N2S3Cl (Pbca): theory against experiment

Volume: lab: 19.44 Å³/atom (diffraction) | calculated: r2SCAN+rVV10 18.89 Å³/atom; HSE06+D3 18.67 Å³/atom